Simulation summary

* PdNb2Se6 (C2/m): rev-vdW-DF2 volume per atom 21.6 Å^3/atom
* PdCo3SiGe3 (Cm), ε_biax = -2.4% in the (100) plane: HISS volume per atom 12.8 Å^3/atom
* Pt2CoAl4 (P4/mmm): r²SCAN+rVV10 volume per atom 14.8 Å^3/atom
* CaRuN3 (Cmcm): r2SCAN volume per atom 13.7 Å^3/atom
* Kr (krypton) (Fm-3m): HSE06+D3 volume per atom 54.9 Å^3/atom
* Ag2SnP2 (P-3m1): PET-MAD-S 1.6 (machine-learned potential) volume per atom 19.6 Å^3/atom
* BaMoS3 (Pm-3m): PET-MAD-S 1.6 (machine-learned potential) volume per atom 21.7 Å^3/atom
* CaCoAs2 (P4/nmm), P = 6 GPa: r²SCAN+rVV10 volume per atom 17.3 Å^3/atom
* In6BSb7 (R3): HISS volume per atom 31.3 Å^3/atom
* Nb4GaTe8 (F-43m): PBEsol volume per atom 26.1 Å^3/atom
* Nb (niobium) (Pm-3n): r2SCAN volume per atom 18.5 Å^3/atom [experiment: Nb (Im-3m): volume 18.07 Å³/atom (diffraction)]
* CuSnSb2 (I-42d), P = 1.5 GPa: PET-MAD-S 1.6 (machine-learned potential) volume per atom 28.7 Å^3/atom
* Sb3Cl14Br (I4/m): HSE06 volume per atom 32.3 Å^3/atom
* Pb4CdS5 (R-3m): PBEsol volume per atom 24.4 Å^3/atom
* ErAuCu4 (F-43m): PBEsol volume per atom 14.3 Å^3/atom
* RuNi3Al4 (P4/mmm): TM volume per atom 12.1 Å^3/atom
* Sc4PtAg3 (P4/mmm): r2SCAN volume per atom 19.3 Å^3/atom
* Ta5Ga6 (Cmmm), at 20 GPa: PET-OMat-S (machine-learned potential) volume per atom 14.9 Å^3/atom
* Nb3W3Mo2 (Cmm2), under uniaxial strain of +3% in the [100] direction: PBEsol volume per atom 16.4 Å^3/atom
* Fe3Co2Ni7 (C2), +2% biaxial strain in the (001) plane: MEAM (force field) volume per atom 11.5 Å^3/atom
* Pt2RuAl4 (R3m): r2SCAN volume per atom 15.0 Å^3/atom
* CaAl2As2 (R-3m): r2SCAN volume per atom 23.3 Å^3/atom
* Ti3Sn2S3Se7 (P3m1): rev-vdW-DF2 volume per atom 22.8 Å^3/atom
* Ca2Ir2Al (Immm), under uniaxial strain of -1.5% in the [001] direction: MACE-MPA-0 (machine-learned potential) volume per atom 20.5 Å^3/atom